Crystal  Space group  System  measured  Functional  Result
CrIn2O5  Cmcm  -  -  r²SCAN  total magnetic moment per atom 0.25 μ_B/atom
baddeleyite-type titanium dioxide  P21/c  -0.5% isotropic strain within the (010) plane  unstrained TiO2 (anatase, I41/amd): band gap = 3.3 eV (approximate value)  HSE03  calculated band-gap energy 3.36 eV
Cd2Zn2Se3Te  Pmm2  -  -  PET-MAD-S 1.6 (machine-learned potential)  incompressibility 50 GPa
Cs2MnSe2  Ibam  on the lattice of Cs2MnTe2  -  LDA  effective mass of electrons 0.20 m_0
Sn7C  Amm2  -  -  PBEsol  DOS near E_F (about ±0.2 eV) 0.287 states/eV per atom
AlSc3YN5  Cm  -0.5% isotropic strain within the (010) plane  -  PBEsol  V/N 11.3 Å3/atom
cupric oxide  P42/mmc  -  CuO (C2/c): volume = 10.13 Å³/atom (diffraction)  PBE  V/N 11.2 Å3/atom
sodium lanthanum titanate  I-42m  -0.75% axial strain in the [001] direction  -  PBEsol  lattice constant a 5.417 Å; unit-cell parameter c 7.738 Å; theoretical density 5.172 g/cm^3; avg. NN distance r_NN 2.050 Å; shortest Ti nearest-neighbour distance 1.935 Å; maximum first-shell bond length around titanium 1.950 Å